Simulation summary

At the r2SCAN level, HfSiO4 (space group C2/m) shows a calculated electronic band gap of 5.41 eV. When HfSiO4 (amorphous) is measured, the band gap is 6.0 eV.

According to PBEsol, Mg3BiPAs2 (space group P-6m2) (at 1 GPa) has a lowest zone-center optical phonon frequency (negative if imaginary) of -33.80 cm-1.

At the PBEsol level, GaB3As4 (space group P3m1) shows an incompressibility of 112 GPa.

At the PET-OMat-S (machine-learned potential) level, Ni4SiPd3 (space group Pm) shows an arithmetic mean of the Voigt and Reuss shear moduli of 40.24 GPa, a VRH Young's modulus of 112.3 GPa, a Poisson's ratio (Hill) of 0.395, a longitudinal wave velocity of the polycrystalline aggregate of 4.921 km s⁻¹, a polycrystalline shear wave velocity of 2.051 km s⁻¹ and an elastic Debye temperature θ_D of 296.6 K.

According to PET-OMAD-S (machine-learned potential), Mg6S3SeTe2 (space group P3m1) has a lowest zone-center optical phonon frequency (negative if imaginary) of 22.05 cm-1.

At the MACE-MPA-0+D3(BJ) (machine-learned potential) level, Ge (space group I4/mmm) shows an arithmetic mean of the Voigt and Reuss shear moduli of 23.94 GPa, a VRH Young's modulus of 63.58 GPa, a C11 of 95.78 GPa, a C12 of 54.40 GPa, a C13 of 35.53 GPa and a C33 of 111.8 GPa. When Ge (Fd-3m) is measured, the shear modulus is 55.3 GPa and the Young's modulus is 128 GPa.

According to r2SCAN+rVV10, Sn3GeO8 (space group Cmmm) (+2% axial strain in the [010] direction) has an orientationally averaged effective hole mass (harmonic average) of 1.486 m0.

According to LDA, silver lithium bismuth antimonide (Ag2Li4BiSb) (space group P4/nmm) (+1% axial strain in the [100] direction) has a density of states N(E) averaged over approximately E_F ± 0.4 eV of 0.174 states/eV per atom, a strain energy of 0.301 meV atom⁻¹ and a uniaxial stress (+ tensile, − compressive) of 0.779 GPa.

According to rev-vdW-DF2, α-GeSe (space group Pnma) has an arithmetic mean of the Voigt and Reuss shear moduli of 18.50 GPa, a VRH Young's modulus of 45.87 GPa and a Poisson's ratio (Hill) of 0.240.

According to PET-OMat-S (machine-learned potential), PdPtSi2 (space group P21/m) (-1.5% uniaxial strain along [010]) has a strain energy of 1.274 meV atom⁻¹ and a uniaxial stress (+ tensile, − compressive) of -1.716 GPa.

According to PBE, intermetallic CoPtFe (space group I4mm) has a formation enthalpy of -0.08 eV per atom.

According to LDA, sodium lithium arsenide (NaLi5As2) (space group P3m1) has an elastic Debye temperature θ_D of 427.6 K.

At the vdW-DF2 level, hafnium titanium selenide (HfTi3Se8) (space group Cmmm) shows a total magnetic moment per atom of 0.11 Bohr magnetons per atom.

According to r2SCAN, thallium chromium tantalum oxide (Tl2Cr3TaO8) (space group R-3m) has a largest local magnetic moment (spin contribution) of 3.060 Bohr magnetons.

According to WC, tungsten molybdenum nitride (WMoN) (space group Imma) (under +1.5% shear between [100] and [001]) has a density of states N(E) averaged over approximately E_F ± 0.2 eV of 0.501 states/eV per atom.

At the PET-OMat-S (machine-learned potential) level, intermetallic TaTiAl10 (space group P312) shows an incompressibility of 98 GPa.

At the PBEsol level, InTaO4 (space group P-4m2) shows a lowest zone-center optical phonon frequency (negative if imaginary) of -66.31 cm-1.

According to non-SCC DFTB (tight binding), 4H-SiC (-2.4% (0001) biaxial strain) has a lowest zone-center optical phonon frequency (negative if imaginary) of 208.0 cm-1.

According to PBEsol, Hf2Cr3N5 (space group I4/mmm) (remark: not the ground state) has a density of states N(E) averaged over approximately E_F ± 0.2 eV of 0.543 states/eV per atom and a DOS spin polarization near E_F of 36.67 %.

At the GLLB-SC level, Mg3F2Br4 (space group I4/mmm) (+2.4% biaxial strain parallel to (001), zero out-of-plane strain) shows an orientationally averaged effective hole mass (harmonic average) of 1.515 m0.

According to MACE-MPA-0 (machine-learned potential), monoclinic Gd2O3 has a cell volume per atom of 14.8 Å3/atom. Experimentally, Gd2O3 (Ia-3) has a volume of 15.70 Å³/atom (diffraction).

According to PBE, tin phosphide (SnP3) (space group R-3m) (pressurized to 4 GPa) has a ΔV/V_0 of -8.297 %.

According to PBE, erbium cobalt silicide (ErCoSi) (space group Pnma) has a formation enthalpy of -0.75 eV per atom.

At the PBE level, intermetallic CoFe (space group Imma) (remark: doubtful: it includes the strain energy of another functional's geometry) shows a formation enthalpy of -0.05 eV per atom.

According to PBEsol, CdHg3S2Se2 (space group P3m1) has a density of 7.180 g cm⁻³, an avg. NN distance r_NN of 2.571 angstrom, a unit-cell parameter a of 4.245 angstrom, a cell parameter along the c axis of 13.88 angstrom and an avg. NN distance at the Hg site (4 neighbors) of 2.602 angstrom.

According to r2SCAN, hafnium zirconium nitride (HfZrN2) (space group P-6m2) (+1.2% axial strain in the [0001] direction) has a density of states N(E) averaged over approximately E_F ± 0.2 eV of 0.277 states/eV per atom.

At the r2SCAN level, Ti3CrCN3 (space group Cm) (-1% axial strain in the [001] direction) shows a unit-cell parameter a of 9.926 angstrom, a lattice parameter b of 3.009 angstrom, a cell parameter along the c axis of 5.117 angstrom, a density of 5.508 g cm⁻³, an avg. NN distance r_NN of 2.073 angstrom and a minimum distance from Ti to its nearest neighbors of 2.053 angstrom.

At the rev-vdW-DF2 level, Mo2STe3 (space group P3m1) (-2% (0001) biaxial strain) shows a unit-cell parameter a of 3.369 angstrom, a cell parameter along the c axis of 13.74 angstrom, a density of 7.457 g cm⁻³, an avg. NN distance r_NN of 2.620 angstrom, a minimum distance from Mo to its nearest neighbors of 2.439 angstrom and a first-shell Mo bond distance (max.) of 2.724 angstrom.

At the PET-OMat-S (machine-learned potential) level, hafnium zirconium nitride (HfZr2N3) (space group I4/mmm) (remark: without LO-TO splitting) shows a top zone-centre optical mode of 487 cm-1.

According to rigid-ion Morse (force field), ZnSiO3 (space group Imm2) has a cell volume per atom of 9.1 Å3/atom. Experimentally, ZnSiO3 (C2/c) has a volume of 11.05 Å³/atom (diffraction).

According to PBE, scandium aluminum gallium oxide (Sc2AlGaO6) (space group R3) (+3.6% (0001) biaxial strain) has a calculated smallest valence-to-conduction band gap at the same k-point of 3.725 eV.

At the HSE06@PBE level, tin nitride (Sn3N4) (space group P31c) shows a calculated electronic band gap of 1.42 eV. In experiments on Sn3N4 (γ, spinel, Fd-3m), the band gap is 1.55 eV.